{"formula": "magnesium telluride (MgTe)", "sg": "R3m, rhombohedral", "xc": "LC-ωPBE", "calculated min. direct gap [eV]": 7.845, "experimental value": "MgTe (F-43m): band gap 3.5 eV (quoted in the Experimental column of Table 1)"}